| crystal | symmetry | case | theory | remark | result | expt. |
|---|---|---|---|---|---|---|
| BaO6SrTiZr | Pm, monoclinic | - | rigid-ion Morse (force field) | doubtful | average volume per atom 13.5 A^3/atom | - |
| ordered Sn0.25Si0.75C | P-43m, cubic | point defect N_{C}, site fraction 1/16 | TPSS | doubtful | M_tot per cell 0.111 μ_B; largest local spin magnetic moment μ_spin 0.004 μ_B | - |
| CHf2N2Zr | P-3m1, trigonal | point defect C_{N}^×, 24-atom supercell | revPBE | - | DOS within ~0.4 eV of E_F 0.257 states/eV per atom | - |
| ordered Sc0.5In0.5N | R-3m, rhombohedral | (10-10) face, slab thickness = 3.8 Å | DFT (PBE) | - | mean NN distance 2.138 Å; z_max − z_min of the slab's atomic positions 2.450 Å; shortest nearest-neighbor distance 2.061 Å | - |
| Al3GaN4 | P3m1 | - | DFT (PBE) | - | lattice parameter a 3.150 Å; cell length c 20.32 Å | - |
| GaAl3O6 | R-3 | - | DFT (PBEsol) | - | average volume per atom 9.4 A^3/atom | - |
| NiAs-type CrTe | - | - | DFT (PBEsol) | - | lattice parameter a 4.042 Å; cell length c 5.949 Å | a = 3.981 Å |
| AlBN2 | R3m, rhombohedral | (11-20) face, slab thickness = 14.2 Å | r2SCAN meta-GGA | doubtful: the cells may differ in a second way, such as a distortion that only some of them made, so their differences needn't come from the stated change | electron affinity χ 2.07 eV | - |
| InS | P6_3/mmc, hexagonal | two-dimensional (2D) nanosheet, 4-layer-thick film | DFT-LDA | - | calculated smallest valence-to-conduction band gap at the same k-point 0.916 eV | bulk InS (Pnnm): smallest direct gap = 2.45 eV (single crystal, 290 K, electroreflectance) |
| LaP2Ru2 | I4/mmm, tetragonal | - | DFT (PBEsol) | - | average volume per atom 17.1 A^3/atom | - |
| wurtzite CdS | - | - | r2SCAN meta-GGA | - | calculated bandgap 1.55 eV | band gap = 2.4 eV (greenockite) |
| ScAlN2 | P4/mmm | - | HSE06 hybrid DFT | - | calculated bandgap 1.83 eV | - |
| AlB2-type B2Mn | - | point defect V_{B}^×, 24-atom supercell | r2SCAN meta-GGA | - | DOS within ~0.4 eV of E_F 0.260 states/eV per atom; M_tot per cell 0.002 μ_B; largest local spin magnetic moment μ_spin 2.973 μ_B | - |
| CoCu | P-3m1, trigonal | (10-10) face, slab thickness = 4.3 Å | DFT (PBEsol) | - | mean NN distance 2.415 Å; z_max − z_min of the slab's atomic positions 2.679 Å; shortest nearest-neighbor distance 2.356 Å | - |
| MgPb | C2/m, monoclinic | - | DFT (PBE) | - | shortest nearest-neighbor distance 3.191 Å | - |
| GaLa3Sc2Te9 | P31m, trigonal | - | PET-MAD-S 1.6 (machine-learned potential) | doubtful: it includes the strain energy of another functional's geometry | energy relative to the composition-weighted average of LaScTe3 and LaGaTe3 in their P3m1 forms -0.324 meV/atom | - |
| MoSe2Te2W | P-6m2, hexagonal | - | rev-vdW-DF2 | - | G_H 34.31 GPa; Young's modulus E in the Hill approximation 82.29 GPa; C11 157.4 GPa; C12 34.69 GPa | - |
| layered alpha-AlLiO2 | - | (11-20) face, slab thickness = 7.1 Å | HSE06@PBE | - | calculated smallest valence-to-conduction band gap at the same k-point 4.924 eV | - |
| hcp Pd | P6_3/mmc, hexagonal | (10-10) face, slab thickness = 14.4 Å | BLYP | doubtful | γ_surf 0.89 J/m² | Pd (fcc, Fm-3m): mean surface energy = 2.1 J/m² |
| AlInMgO4 | R3m, rhombohedral | point defect Ge_{Al}, site fraction 1/4 | PBE+D3(BJ) | doubtful: it includes the strain energy of another functional's geometry | substitutional energy 4.96 eV | - |
| HfSe3SnTe | Cm, monoclinic | two-dimensional (2D) nanosheet, layer number N = 1 | PBE+D3(BJ) | - | mean NN distance 2.719 Å; out-of-plane distance between the outermost atoms 3.458 Å; lattice parameter a 3.743 Å; unit-cell edge length b 6.861 Å | - |
| ordered Mg0.75Cd0.25 | Pm-3m, cubic | (111) face, slab thickness = 5.0 Å | DFT-LDA | - | γ_surf 0.66 J/m² | - |
| Ca3PI3 | Pm-3m | neutral I-on-P antisite, 28-atom cell, from the pure elements | MACE-MPA-0 (machine-learned potential) | - | energy of formation -1.07 eV | - |
| tetragonal zircon BiO4V | - | (110) face, slab thickness = 7.7 Å | r2SCAN meta-GGA | - | ionization potential 7.72 eV | - |
| CGe2Si3 | P3m1, trigonal | point defect Ge_{Si}^× (next to 1 C), 24-atom supercell | RPBE | - | DOS within ~0.4 eV of E_F 0.131 states/eV per atom | - |
| hcp Sr | P6_3/mmc, hexagonal | (10-10) face, slab thickness = 10.8 Å | optB86b-vdW | - | E_vac − E_F 2.67 eV | Sr (fcc, Fm-3m): work function = 2.74 eV (photoelectric) |
| Heusler GeLiPd2 | - | point defect V_{Ge}^×, 32-atom supercell | DFT (PBEsol) | doubtful: the average over energy may be far from the value at the Fermi level itself, and can even change the other way | DOS within ~0.4 eV of E_F 0.457 states/eV per atom | - |
| zinc-blende CdTe | F-43m | (110) surface, 4.7 Å film | RPBE+D3 | - | calculated bandgap 2.24 eV | bulk CdTe (zinc blende, F-43m): band gap = 1.5 eV |
| GeSi4 | C2 | - | r2SCAN meta-GGA | doubtful: it includes the strain energy of another functional's geometry | E_f 0.01 eV/atom | - |
| CaIrOS2 | Cmcm, orthorhombic | - | SevenNet-l3i5 (machine-learned potential) | - | compression modulus 75 GPa | - |
| beta-Br8Nb3 | - | two-dimensional (2D) nanosheet, layer number N = 1 | DFT-LDA | - | E_vac − E_F 4.64 eV | - |
| MoO3 | P4/nmm, tetragonal | - | DFT (PBE) | - | compression modulus 78 GPa | - |